PBE predicts that a (11-20)-oriented surface of rhombohedral ordered Cd0.2Zn0.8S [R3m, No. 160] (3.8-Å-thick slab) has a calculated energy band gap of 3.03 eV. Experimentally, Cd0.2Zn0.8S (alloy, F-43m) has a band gap of 3.25 eV (film, 190 nm, optical absorption). PBE predicts that monoclinic SnSi5Ge3C3 [Pm, No. 6] (remark: doubtful: it includes the strain energy of another functional's geometry) has a ΔH_f of 0.29 eV per atom. LDA gives monoclinic ordered Sn0.05Ge0.05Si0.9 [Cm, No. 8] (remark: doubtful: it includes the strain energy of another functional's geometry) a ΔH_f of 0.04 eV per atom. HSE06 gives a 2D slab of monoclinic BiSb3Se2Te4 [Cm, No. 8] (1 monolayer) an electron affinity of 4.19 eV. PBE predicts that a (10-10)-oriented surface of trigonal Sn3PtTe8 [P-3m1, No. 164] (3.7-Å-thick slab) has a mean nearest-neighbour distance of 2.851 Å, an extent of the slab's atomic coordinates along the surface normal of 2.751 Å and a minimum atomic pair distance r_min of 2.668 Å. PBEsol gives V_O^{0} (site 3 of 4) in monoclinic Fe2TeSO8F2 [C2, No. 5] (28-atom host supercell) a total spin moment per cell of 0.000 μB and a largest local spin magnetic moment μ_spin of 3.679 μB. PBE gives a (111) film of YIn3 (about 11 Å thick) (remark: doubtful) an electronic density of states near the Fermi level (within about 0.2 eV) of 0.523 states/eV per atom. PBE gives a (010)-oriented surface of monoclinic In3GaP2As2 [Cm, No. 8] (6.2-Å-thick slab) an electron affinity of 4.66 eV. HSE06 gives a (110)-oriented film of strontium telluride (ca. 9 Å thick, outermost strontium exchanged for zinc) a calculated energy band gap of 0.75 eV. PET-OMat-S+D3(BJ) (machine-learned potential) gives triclinic Mg2Cd2HgTe2Se3 [P1, No. 1] a polycrystalline shear modulus in the Voigt-Reuss-Hill approximation of 12.86 GPa, an E_VRH of 35.18 GPa, a highest zone-center phonon frequency of the computed cell of 293.9 cm-1, an energy of mixing ΔE_mix (reference states: Mg2Cd2HgTe5 and Mg2Cd2HgSe5, both in space group C2) of 16.97 meV atom⁻¹, a Poisson's ratio from the Hill-averaged bulk and shear moduli of 0.368 and a longitudinal wave velocity of the polycrystalline aggregate of 3.398 km s⁻¹. PBEsol predicts that rhombohedral PbSnSSe [R3m, No. 160] has a lowest zone-centre optic mode frequency (negative when imaginary) of 43.70 cm-1. PBEsol gives trigonal ordered ZnSe0.5Te0.5 [P3m1, No. 156] a polycrystalline shear modulus in the Voigt-Reuss-Hill approximation of 25.24 GPa, an E_VRH of 65.81 GPa, a C11 of 91.25 GPa, a C12 of 41.31 GPa, a C13 of 31.98 GPa and a C33 of 110.5 GPa. PBE predicts that the (010) surface of VPtNi [Imm2] (5.5 Å film) has a surface energy γ of 2.72 J/m^2. HSE06@PBE predicts that the (100) surface of GeSiO4 [Pmn21] (7.0 Å film) has a calculated energy band gap of 2.83 eV. PBE predicts that a neutral O interstitial in α-cristobalite SiO2 [P41212] (24-atom cell, O-rich) (remark: doubtful: it includes the strain energy of another functional's geometry) has a defect formation enthalpy ΔH_f of 1.97 eV. PBE predicts that orthorhombic Al3PN2 [Cmc2_1, No. 36] has a unit cell dimension a of 10.21 Å, a lattice parameter b of 5.811 Å, a c-axis length of 5.384 Å, a density of 2.909 g cm⁻³, a mean nearest-neighbour distance of 1.998 Å and a minimum atomic pair distance r_min of 1.923 Å. r2SCAN predicts that monoclinic ordered In0.25Al0.75As [Cm, No. 8] has a calculated E_g (direct) of 1.752 eV. LDA gives a (010)-oriented surface of orthorhombic TiGeSi [Imm2, No. 44] (3.5-Å-thick slab) (remark: doubtful: it includes the strain energy of another functional's geometry) a surface energy γ of 1.58 J/m^2. PBE+D3(BJ) predicts that a sheet of TaSnTe4 [P2/m] (1 layer) has a work function of 4.90 eV. PBE0@PBE predicts that the (10-10) surface of 4H-SiC [P63mc] (10.7 Å film, hydrogen-capped) has a calculated energy band gap of 4.23 eV. In the lab, bulk SiC (4H polytype, P63mc) shows a band gap of 3.26 eV. HSE06@PBE predicts that triclinic InGaAl6B4As12 [P1, No. 1] has a calculated energy band gap of 1.20 eV. LDA predicts that the (10-10) surface of Sc2In [P63/mmc] (17.3 Å film) (remark: doubtful: it includes the strain energy of another functional's geometry) has a surface energy γ of 1.59 J/m^2. LDA predicts that a (11-20)-oriented surface of rhombohedral IGZO [R3m, No. 160] (8.4-Å-thick slab) has an E_vac − E_VBM of 6.47 eV. PET-OMAD-S (machine-learned potential) predicts that monoclinic ordered PdGe0.5Si0.5 [P2_1/m, No. 11] has an atomic volume of 15.2 Å^3/atom. PBEsol predicts that a (110)-oriented film of aluminum arsenide (ca. 14 Å thick, outermost arsenic exchanged for phosphorus) has an E_vac − E_VBM of 5.40 eV. PET-MAD-S 1.6 (machine-learned potential) predicts that Ge_Sb in rhombohedral antimony [R-3m, No. 166] (1/32 substitution) has a ΔE_sub of 0.37 eV. PBE gives Y_Sr in trigonal SrAl2Si2 [P-3m1, No. 164] (1/6 substitution) an electronic density of states near the Fermi level (within about 0.4 eV) of 0.161 states/eV per atom. PET-OMat-S (machine-learned potential) gives the (0001) surface of hexagonal Gd2O3 [P-3m1] (6.0 Å film) a surface energy γ of 0.70 J/m^2. PET-MAD-S 1.6 (machine-learned potential) predicts that orthorhombic ZrW2N3 [Cmc2_1, No. 36] has a Debye temperature Θ_D from the average sound velocity of 541.7 K. PET-MAD-S 1.6 (machine-learned potential) gives monoclinic Hf2Zr6C3N5 [C2, No. 5] a ΔH_f of -1.70 eV per atom. MACE-MPA-0 (machine-learned potential) gives Mg2PtAg [P4/mmm] a lowest zone-centre optic mode frequency (negative when imaginary) of 73.65 cm-1. r2SCAN+rVV10 predicts that Au_Os in A15 Mo3Os (1/8 substitution) (remark: doubtful: it includes the strain energy of another functional's geometry) has a ΔE_sub of 0.86 eV.